Calculated properties

Calculations on 2H-LaBr2 with PBE+D3(BJ) yield a lattice parameter along the a axis of 4.075 Å, a c lattice constant of 13.68 Å, a ρ_calc of 5.044 g/cc, a mean nearest-neighbor separation of 3.032 Å and an average layer spacing d_avg of 6.839 Å. When it is measured, a = 4.099, c = 13.9 Å.
Calculations on the point defect V_O^× in rhombohedral Y2O3 (space group R-3c) (30-atom cell) with r2SCAN yield a mean outward relaxation of the nearest neighbours around the defect of 0.055 Å and a max. displacement of host atoms of 0.090 Å.
Calculations on trigonal InGa2N3 (space group P3m1) with LDA yield a calculated largest energy gap near the Fermi level of 0.357 eV and a calculated electronic gap between occupied and empty levels of 0.357 eV.
With r2SCAN, we obtain for the (11-20) surface of B3N2P (space group P3m1) (5.5 Å film) an electron affinity (EA) of 4.04 eV.
With optB86b-vdW, we obtain for the point defect V_K^× (8-fold site) in orthorhombic K2PO3F (space group Pnma) (28-atom cell) a cell spin magnetic moment of 0.999 μB and a largest atomic spin magnetic moment of 0.124 μB.
With HSE06, we obtain for the (001) surface of Na2CuInP2 (space group P-4m2) (7.1 Å film) a calculated VBM–CBM gap of 0.81 eV.
Calculations on the (010) surface of ZrTiSi2 (space group Pmc21) (5.1 Å film) with LDA yield a workfunction of 3.85 eV.
Calculations on the point defect Sb_Si (site 2 of 2) in 4H-SiC (under +1.2% of biaxial strain in the (0001) plane, 1 in 16) with GFN1-xTB (tight binding) yield a calculated largest energy gap near the Fermi level of 1.509 eV and a calculated electronic gap between occupied and empty levels of 0.000 eV. Measurements on undoped SiC (4H, P63mc) find a band gap of 3.23 eV (approximate).
With PBEsol, we obtain for the (1 0 0) facet of monoclinic In3GaTe2Se2 (space group C2) (12.2 Å film) (remark: doubtful: the cells may differ in a second way, such as a distortion that only some of them made, so their differences needn't come from the stated change) an electron affinity (EA) of 4.62 eV.
Calculations on a free-standing 2D crystal of rhombohedral Sb2Se2Te (space group R-3m) (2 layers) with PBE+D3(BJ) yield a VBM depth below vacuum of 5.06 eV.
With r2SCAN+D3(BJ), we obtain for a free-standing 2D crystal of tetragonal SnF4 (space group I4/mmm) (2 layers) a VBM depth below vacuum of 11.30 eV.
With GW (G0W0 from PBE), we obtain for tetragonal GaBP2 (space group P-4m2) a calculated VBM–CBM gap of 1.04 eV.
With PBE, we obtain for the (111) surface of Ru3Pt (space group Pm-3m) (8.8 Å film) a calculated VBM–CBM gap of 0.00 eV.
Calculations on LuAlO3 (space group R3c) with HSE06@PBE yield a calculated VBM–CBM gap of 7.04 eV.
Calculations on Cd5SeTe4 (space group R3m) with LDA (remark: doubtful: it includes the strain energy of another functional's geometry) yield a ΔH_f of -0.38 eV atom⁻¹.
With PET-OMat-S (machine-learned potential), we obtain for a vanadium-on-Zr substitution in trigonal ZrPtS2Se2 (space group P3m1) (1 in 4) (remark: doubtful: it includes the strain energy of another functional's geometry) a substitution energy of 2.46 eV.
Calculations on the point defect N_O (next to 2 Cd and 4 Mg) in tetragonal Mg2CdZnO4 (space group P4/mmm) (1 in 16) with PBEsol (remark: doubtful) yield a cell spin magnetic moment of 0.292 μB and a largest atomic spin magnetic moment of 0.090 μB.
With PBEsol, we obtain for trigonal Rb4IrCuC4 (space group P-3m1) an electron effective mass m* of 0.31 m₀.
Calculations on Y2ScNbO7 (space group Cm) with MACE-MPA-0 (machine-learned potential) yield a min. optical phonon freq. at Γ (imag. as negative) of 90.19 cm-1.
With PBE, we obtain for BC8 Ge a mean density of states in a window of roughly ±0.2 eV centred on E_F of 0.174 states/eV per atom.
Calculations on the (0 0 1) facet of Nb (9.8 Å film) with WC yield a mean density of states in a window of roughly ±0.2 eV centred on E_F of 1.027 states/eV per atom.
With PBE, we obtain for the point defect H_i^× in monoclinic Ge3STe2 (space group Cm) (24-atom cell, from the pure elements) (remark: doubtful: it includes the strain energy of another functional's geometry) a formation energy E_f of 1.27 eV.
Calculations on a sheet of Bi4SSe3Te2 (space group C2/m) (1 layer) with PBE0@PBE yield a VBM depth below vacuum of 6.18 eV.
Calculations on the (1 0 0) facet of tetragonal CaPd2As2 (space group I4/mmm) (8.6 Å film) with vdW-DF yield a mean density of states in a window of roughly ±0.2 eV centred on E_F of 0.421 states/eV per atom.
With HSE06, we obtain for V substituting for Nb (site 2 of 3) in TaNb3S4Se4 (space group P3m1) (1 in 9) a cell spin magnetic moment of 8.551 μB and a largest atomic spin magnetic moment of 1.593 μB.
With PBE, we obtain for a sheet of Re3S4Cl (space group P-1) (2 layers) a VBM depth below vacuum of 6.60 eV.
Calculations on P substituting for S in 2H-SnS2 (space group P-3m1) (under -1.6% of biaxial strain in the (0001) plane, 25% P) with PBE+D3(BJ) yield a lattice parameter along the a axis of 3.609 Å, a c lattice constant of 5.900 Å, a mean dopant–neighbour distance over the 3 closest atoms of 2.695 Å and a volumetric strain based on volume per atom of 0.189 %.
Calculations on a thin (110)-oriented layer of SiS2 (about 14 Å thick) with PBEsol yield a calculated minimum direct band gap of 2.472 eV.
With MACE-MPA-0 (machine-learned potential), we obtain for the (10-10) surface of WC (space group P63/mmc) (7.6 Å film) a surface energy γ of 3.17 J m⁻². When WC (P-6m2) is measured, the mean surface energy is 2.8 J/m².
Calculations on rhombohedral Ga2TeSe (space group R3m) with r2SCAN+D3(BJ) yield a lattice parameter along the a axis of 3.922 Å, a c lattice constant of 24.66 Å, a ρ_calc of 5.249 g/cc, a mean nearest-neighbor separation of 2.495 Å and an average layer spacing d_avg of 8.218 Å.
With PET-MAD-S 1.6+D3(BJ) (machine-learned potential), we obtain for the (0001) surface of hexagonal WSi2 (space group P6222) (11.0 Å film) a surface energy γ of 2.30 J m⁻².
Calculations on Mn substituting for Co (6-fold site) in Co9S8 (space group Fm-3m) (1 in 18) with PBEsol yield a substitution energy of 0.04 eV.